Simulation summary

Compound, Space group, System, Method, Remark, Result, observed
InZn₃Ba₆Ge₄, C2, -, PET-MAD-S 1.6 (machine-learned potential), -, volume per atom 31.7 Å³/atom, -
Y₂Fe₂CSn₂(010) slab, C2/m, t_film = 8.1 Å, DFT-r2SCAN, -, DOS within ~0.2 eV of EF 0.542 states/eV per atom; spin polarization near the Fermi level 10.41 %; largest local spin magnetic moment μ_spin 2.424 Bohr magnetons, -
Hf3Zr3NbN7, Cm, "Cl substituting for N (site 5 of 7), 1 in 21", DFT-PBEsol, -, DOS within ~0.4 eV of EF 0.342 states/eV per atom, -
MoTa₂O₆(001) slab, P4₂/mnm, t_film = 4.3 Å, PET-MAD-S 1.6 (machine-learned potential), -, specific surface energy 2.37 J m-2, -
Fe₃RuTa₂, P6₃/mmc, "neutral Ru antisite on the Fe site (Ru_{Fe}), 36-site supercell", r2SCAN+rVV10, -, DOS within ~0.4 eV of EF 0.986 states/eV per atom; spin polarization near the Fermi level -0.96 %; total spin magnetic moment of the cell 39.09 Bohr magnetons; largest local spin magnetic moment μ_spin 2.550 Bohr magnetons, -
Hf₃SSe₃Te₂, Cm, -, HSE06+D3(BJ), -, theoretical bandgap 0.44 eV, -
Rb2Ag4S3, C2/m, "Se substituting for S (site 2 of 3), 1 in 12", DFT (LDA), doubtful: it includes the strain energy of another functional's geometry, substitution energy 0.29 eV, -
SnIn₃AuSb, Pmm2, -, r2SCAN-L, -, DOS within ~0.4 eV of EF 0.507 states/eV per atom, -
Ga₃NP₂(100) slab, I4̄m2, t_film = 5.5 Å, PBEsol+D3, -, CBM depth below vacuum 4.68 eV, -
WSrO₄, P2/c, -, DFT-PBEsol, -, compression modulus 88 GPa, "WSrO4 (scheelite, I41/a): bulk modulus = 63 GPa (powder, ADXRD in diamond-anvil cell)"
BeZnS2, Cm, -, BEEF-vdW, -, theoretical bandgap 3.35 eV, -
Zr5InPb3, P63/mcm, "Mo substituting for Zr (7-fold site), 1 in 20", DFT-PBEsol, -, substitution energy 1.94 eV, -
MgTb, Pm-3m, -, MACE-MPA-0 (machine-learned potential), -, volume per atom 27.5 Å³/atom, volume = 26.96 Å³/atom (diffraction)
RuAgKF₆, P312, "neutral interstitial H (Hᵢ), 27-atom supercell, referenced to the pure elements", r2SCAN+D3(BJ), doubtful: it includes the strain energy of another functional's geometry, formation energy -0.14 eV, -
Ir₂La₅O₁₂, C2/m, "Ir-site Sn (Sn_{Ir}), 1/4 substitution", r2SCAN+rVV10, doubtful: it includes the strain energy of another functional's geometry, substitution energy -2.88 eV, -
γ-TiAl, P4/mmm, "Mn substituting for Al, 1 in 16", DFT-PBEsol, -, DOS within ~0.4 eV of EF 0.856 states/eV per atom, -